Simulation summary

With MACE-MPA-0 (machine-learned potential), we obtain for rhombohedral LiNbSe₃ (space group R3c, No. 161) a formation energy of -0.74 eV atom⁻¹.
Calculations on hexagonal Ba₅O₁₈PbSr₂Ta₄ (space group P6̄, No. 174) with HSE06 yield a formation energy of -2.94 eV atom⁻¹.
With LDA, we obtain for tetragonal GeO₂ (germanium(IV) oxide) (space group I4₁/amd, No. 141) (remark: doubtful: it includes the strain energy of another functional's geometry) a formation energy of -1.95 eV atom⁻¹. When GeO2 (phase not stated) is measured, the formation enthalpy is -551 kJ/mol (298 K).
Calculations on half-Heusler sodium zinc antimonide (space group F4̄3m, No. 216) with r2SCAN yield a formation energy of -0.37 eV atom⁻¹.
Calculations on rhombohedral CdPb₃S₄ (space group R3̄m, No. 166) with WC (remark: doubtful) yield an average electron effective mass of 0.17 m_e.
Calculations on MgZnO2 (space group P63mc) (at 6 GPa) with PBEsol yield a lowest optical-branch frequency at the BZ center (negative for an imaginary mode) of 72.83 cm⁻¹, a Tr(κ_L)/3 at 300 K of 36.59 W/m·K, a lattice thermal conductivity κ_⊥ (normal to c) at 300 K of 42.51 W/m·K, a lattice thermal conductivity parallel to c (300 K) of 24.77 W/m·K and a direction-averaged lattice contribution to the thermal conductivity at 300 K with every element isotopically pure of 40.12 W/m·K.
Calculations on tetragonal FeMgPt₂ (space group P4/mmm, No. 123) with r2SCAN (remark: without LO-TO splitting) yield a highest-frequency Γ mode without LO–TO splitting of 306 cm⁻¹.
Calculations on trigonal Al₅N₆Sc (space group P3m1, No. 156) (under biaxial strain of +1.5% in the (0001) plane) with HSE06 yield a computed band gap of 4.22 eV.
With HSE06+BSE, we obtain for CaO2 (space group Cmcm) (+3% biaxial strain in the (001) plane) a binding energy of the first direct exciton of 2.676 eV.
With HISS, we obtain for kotulskite (palladium monotelluride) ([0001] axis strained uniaxially by -2.25%) a computed band gap of 0.00 eV. When unstrained PdTe (P63/mmc) is measured, the band gap is 0 eV (a metal, no gap).
With MACE-MPA-0 (machine-learned potential), we obtain for monoclinic O₂Ru₂S₄Sr (space group C2, No. 5) (under biaxial strain of -2% in the (001) plane) (remark: doubtful: it relaxed to a cell whose proportions differ from the given one's by over 8%) a cell volume per atom of 19.0 A^3/atom.
With SevenNet-0 (machine-learned potential), we obtain for hexagonal CdMg₅O₆ (space group P6̄m2, No. 187) a formation energy of -2.35 eV atom⁻¹.